Cs2KFe(CN)6 (P21/c): calculated and measured properties

Volume. Calculations give 21.74 Å³/atom with DFT-r2SCAN. In the lab it is 20.92 Å³/atom (diffraction).